Calculated properties

With PBE+D3(BJ), we obtain for a neutral Sb vacancy (site 3 of 3) in BiSb3Se2Te4 [Cm] (30-atom cell, from the pure elements) a defect formation energy of 2.18 eV.

Calculations on ordered NaSbTe1.5Se0.5 [Pm] with PBEsol yield a volume of 29.4 Å³ per atom.

With PBEsol, we obtain for PdPtGeSi [Pmn21] a mean distance from Pd to its 10 nearest neighbours of 2.693 Å.

With PW91, we obtain for the (100) surface of In6Al [C2/m] (5.8 Å film) a work function of 3.97 eV.

Calculations on a neutral Si vacancy (site 2 of 2) in SnSi3O8 [C2] (24-atom cell) with PBEsol yield a theoretical widest gap near the Fermi level of 2.098 eV and a theoretical gap between filled and empty levels of 0.837 eV.

Calculations on a slab cut parallel to the (100) plane of platinum silicide (PtSi) (about 11 Å thick, with Al for the outermost Si) with PW91 yield a density of states within about 0.2 eV of the Fermi level of 0.450 states/eV per atom.

Experiment gives WS2 (R3m) an ionisation energy of 5.74 eV (film, 1 layer). With vdW-DF-cx, we obtain for a sheet of 3R-WS2 [R3m] (2 layers) (remark: doubtful) an ionization potential of 5.32 eV.

As measured, CdSe (phase not stated) has a band gap of 1.7 eV (n-type electrode). Calculations on a neutral Se vacancy in CdSe [Cmc21] (under -0.8% of biaxial strain in the (11-20) plane, 32-atom cell) with PBEsol yield a theoretical widest gap near the Fermi level of 1.286 eV and a theoretical gap between filled and empty levels of 1.286 eV.

Calculations on Co2PdNi4 [C2/m] with EAM (force field) yield a volume of 11.7 Å³ per atom.

Calculations on GeSn2N4 [P21/m] with PBEsol yield a shear modulus (Hill average) of 41.52 GPa, a Young's modulus (Hill average) of 113.0 GPa, a Poisson's ratio (Hill average) of 0.361, a Vickers hardness (empirical estimate) of 6.269 GPa and a longitudinal speed of sound in a polycrystal of 5.763 km/s.

As measured, Ta2O5 (phase not stated) has an electron affinity of 3.3 eV. With r2SCAN, we obtain for the (010) surface of tantala (Ta2O5) [Cmmm] (13.0 Å film) an electron affinity of 4.49 eV.

Calculations on rock salt manganese(II) oxide(110) surface [Fm-3m] (4.7 Å film) with PBE (remark: not the ground state) yield a density of states within about 0.2 eV of the Fermi level of 0.600 states/eV per atom, a spin polarisation near the Fermi level of 44.75 % and a largest spin moment on one atom of 4.298 μB.

With PET-MAD-S 1.6 (machine-learned potential), we obtain for ZrW2N3 [Cmc21] a shear modulus (Hill average) of 168.1 GPa, a Young's modulus (Hill average) of 424.0 GPa, a highest zone-centre vibration of the computed cell of 558.8 cm⁻¹, a Poisson's ratio (Hill average) of 0.261, a longitudinal speed of sound in a polycrystal of 6.357 km/s and a transverse speed of sound in a polycrystal of 3.616 km/s.

Experiment gives W (Im-3m) a mean surface energy of 2.9 J/m². With spline MEAM (force field), we obtain for the (111) surface of tungsten (W) (4.6 Å film) a surface energy of 3.72 J/m².

Calculations on the (110) surface of Fe2PtNi [Pmmm] (8.5 Å film) with LDA (remark: doubtful: it includes the strain energy of another functional's geometry) yield a surface energy of 2.71 J/m².

Calculations on Mn2CoNiP2 [Pmn21] with MACE-MPA-0 (machine-learned potential) yield a volume of 11.3 Å³ per atom.